MgO$_3$Si (space group C2/m), +2% (001) biaxial strain; rigid-ion Morse (force field); cell volume per atom: 9.7 Å³ per atom; vs observed: unstrained MgO3Si (Pbca): volume 10.43 Å³/atom (diffraction)
Ge$_4$Si$_3$Ti (space group P-43m); GFN1-xTB (tight binding) (remark: doubtful: the gap is so narrow that the bands may be inverted); CBM effective mass: 1.19 m_0
C$_2$NbSi (space group P3m1); MACE-MPA-0 (machine-learned potential); c$_{44}$: 41.78 GPa
AlGaP$_2$ (space group R3m); PBE; cell volume per atom: 21.1 Å³ per atom
CrNSiW (space group Pmm2); LDA; net spin moment: 0.00 μB/atom
LiZrNbAg (space group Pmm2), -1% biaxial strain in the (100) plane; r²SCAN; cell volume per atom: 17.9 Å³ per atom
HfSe$_2$, two-dimensional structure, in-plane uniaxial ε = +2.4%, ⊥ shortest lattice translation, other dimensions kept constant; PBEsol; electron affinity (EA): 5.02 eV
Ga4PSb3 (space group Pmm2), on the lattice of In4PSb3; PET-OMAD-S (machine-learned potential); bulk modulus B: 19 GPa
GeO$_7$SiY$_2$ (space group Cm); PBE; calculated smallest valence-to-conduction band gap at the same k-point: 4.570 eV
WC-type CMo; BLYP; heat of formation: -0.22 eV per atom; vs observed: formation enthalpy -8.4 kJ/mol, or -0.0435 eV/atom (simple hexagonal, 298 K)
InTe (space group C2/m); LDA (remark: doubtful: the gap is so narrow that the bands may be crossed or inverted); calculated VBM–CBM gap: 0.02 eV; vs observed: InTe (tetragonal TlSe-type, I4/mcm): band gap 0.4 eV (77 K, scanning tunnelling spectroscopy)
rhombohedral Al4C3 (space group R-3m); PBEsol; m$_h$* (harmonic average over directions): 0.738 m_0
C$_3$MoSi$_2$ (space group P3m1); PBEsol; density of states within about 0.4 eV of the Fermi energy: 0.338 states/eV per atom
CuGaSe2 (space group P63/mmc), -3% biaxial strain in the (0001) plane; PBEsol; unit-cell parameter a: 3.675 angstrom; c lattice constant: 14.63 angstrom; density ρ: 5.651 g/cm^3; ⟨d$_{NN}$⟩: 2.322 angstrom; minimum distance from Ga to its nearest neighbors: 2.549 angstrom; longest Ga bond length in the first coordination shell: 2.549 angstrom; vs observed: unstrained CuGaSe2 (chalcopyrite, I-42d): density 5.56 g/cm³
CoB (space group Cmcm), +2.4% uniaxial strain along [100], other dimensions held; PBE; lowest zone-centre optic mode frequency (negative when imaginary): 170.7 1/cm
H$_6$KLaZn (space group P3m1); GW (G0W0 from PBE); calculated VBM–CBM gap: 3.17 eV